{"compound": "Sr8TiRuO12", "space_group": "R-3", "method": "DFT (PBEsol)", "volume [Å^3/atom]": 15}
{"compound": "HfZr4CN4", "space_group": "R3m", "system": "+0.5% strain applied along the [1-100] axis", "method": "DFT (PBEsol)", "volume [Å^3/atom]": 12}
{"compound": "AgIn5", "space_group": "Cmmm", "method": "r2SCAN meta-GGA", "volume [Å^3/atom]": 24}
{"compound": "Y2Sb", "space_group": "P4/nmm", "method": "r2SCAN meta-GGA", "volume [Å^3/atom]": 28}
{"compound": "ZrMoSi", "space_group": "Pnma", "system": "(100) in-plane biaxial strain of -2%", "method": "r2SCAN meta-GGA", "volume [Å^3/atom]": 16}
{"compound": "C2H2N4O12", "space_group": "P2_1/c", "system": "(010) in-plane biaxial strain of +1.2%", "method": "rVV10", "volume [Å^3/atom]": 11, "observed": "unstrained C2H2N4O12 (P21/c): volume = 11.43 Å³/atom (173 K, diffraction)"}
{"compound": "Sc4Ag2CuAl", "space_group": "R-3m", "method": "HSE03", "volume [Å^3/atom]": 19}
{"compound": "MnAlSn", "space_group": "P4/nmm", "system": "parallel magnetic moments", "method": "DFT-LDA", "volume [Å^3/atom]": 16}
{"compound": "SbSe2", "space_group": "C2/m", "system": "(001) in-plane biaxial strain of +2%", "method": "PET-OMat-S+D3(BJ) (machine-learned potential)", "volume [Å^3/atom]": 28}
{"compound": "Ni4SnSiO8", "space_group": "F-43m", "system": "spins parallel", "method": "r2SCAN meta-GGA", "volume [Å^3/atom]": 10}
{"compound": "strontium molybdate", "space_group": "I4_1/amd", "method": "r2SCAN meta-GGA", "volume [Å^3/atom]": 17, "observed": "SrMoO4 (I41/a): volume = 14.71 Å³/atom (diffraction)"}
{"compound": "MoRu3Ni2", "space_group": "Amm2", "system": "-1% strain applied along the [100] axis", "method": "r2SCAN+rVV10", "volume [Å^3/atom]": 13}